Task: estimate the GGA-PBEsol result for the (010) surface of rubidium copper bromide (RbCuBr3) [Pbcn] (18.3 Å thick film) (remark: not the ground state).
Answer: net spin moment 0.17 μ_B/atom

Task: estimate the GGA-PBE result for FeNi2 intermetallic [I4/mmm].
Answer: net spin moment 1.27 μ_B/atom
In the lab, FeNi2 (alloy, Fm-3m) shows a saturation moment per atom of 1.444 μB (2 K, SQUID).